First-principles data

Crystal	Symmetry	Method	Remark	Result	expt.
Sr2SiSe4	Ama2	DD-RSH-CAM with spin-orbit coupling	-	calculated energy band gap 4.0 eV	-
Ru₂LiCsO₆	P3̄1m, no. 162	r2SCAN+rVV10	-	maximum local magnetic moment 1.45 Bohr magnetons; saturation magnetization 0.00 T; E(lowest non-FM order) − E(FM) -169 meV per magnetic atom	-
C15 Laves phase Pd₂Ba	Fd3̄m, no. 227	DFT-r2SCAN	-	calculated energy band gap 0.0 eV	-
Fe2ClF5	I41md	r2SCAN+U	-	net spin moment 0.0 Bohr magnetons per atom	-
rhombohedral chromium trichloride	-	DFT-r2SCAN	the magnetic order is undecided	maximum local magnetic moment 2.71 Bohr magnetons; saturation magnetization 0.37 T; E(lowest non-FM order) − E(FM) 0.0 meV per magnetic atom	ordered moment = 2.86 μB (single crystal, for Cr, 5.5 K, single-crystal neutron diffraction), saturation magnetisation = 0.39 T (BiI3 type)
lanthanum gadolinium oxide (LaGdO₃)	P3m1, no. 156	Slack's formula on r2SCAN's elastic constants	-	Slack-model lattice thermal conductivity κL at 300 K 3.3 W m⁻¹ K⁻¹	-
FeCa₂O₃Cl	P4/nmm, no. 129	DFT-r2SCAN	-	heat of formation -2.6 eV per atom	-
TmLiS₂	R3̄m, no. 166	DFT-PBE	4f moments left out	net spin moment 0.0 Bohr magnetons per atom	-